First-principles data

## CuO (space group P42/mmc), -2.4% biaxial strain in the (001) plane
WC results
volume: 10 Å³/atom
measured: unstrained CuO (C2/c): volume = 10.13 Å³/atom (diffraction)

## AlBNP (space group P3m1), biaxially strained by +1% in the (0001) plane
HSE06@PBE results
calculated band gap: 2.1 eV